When a neutral titanium-site vacancy (V_Ti) (site 1 of 2) in Zr2Ti2CrN5 (zirconium titanium chromium nitride) [R3m] (40-atom cell, from the pure elements) is calculated with DFT-PBEsol, the formation enthalpy is 4.1 eV.
We ran DFT-HSE06 on Ca3IrAl3Si2 (calcium iridium aluminum silicide) [P-62m] (remark: doubtful: it includes the strain energy of another functional's geometry) and found that its formation energy is -0.6 eV/atom.
When Co2V2O7 (cobalt vanadium oxide) [C2/m] is calculated with BEEF-vdW (remark: doubtful: it includes the strain energy of another functional's geometry), the formation energy is -1.8 eV/atom.
We ran DFT-HSE06 on a niobium dopant on a zirconium site (Nb_Zr) (site 2 of 2) in Hf2Zr3CrN6 (hafnium zirconium chromium nitride) [P-3m1] (1 in 9) and found that its net μ_spin per cell is 4.946 μ_B and its highest spin moment of any atom is 2.183 μ_B.
When a Li4SSe(101) slab [P4/mmm] (16.7 Å film) is calculated with DFT-HSE06, the calculated energy gap is 4.1 eV.
We ran DFT-r2SCAN on intermetallic MnCo3 [P-6m2] and found that its average DOS within approximately ±0.4 eV of the Fermi level is 0.879 states/eV per atom, its spin polarisation near the Fermi level is -65.92 % and its highest spin moment of any atom is 3.500 μ_B. In the lab, Co0.75Mn0.25 (alloy, Fm-3m) shows an ordered moment of 0.6 μB (for Co, average moment).
We ran r2SCAN+rVV10 on Mn substituting for Pd in TaPd [P4/nmm] (1 in 16) and found that its average DOS within approximately ±0.4 eV of the Fermi level is 0.535 states/eV per atom.
We ran DFT (LDA) on σ-Ni2P2O7 (remark: not the ground state) and found that its calculated energy gap is 0.7 eV.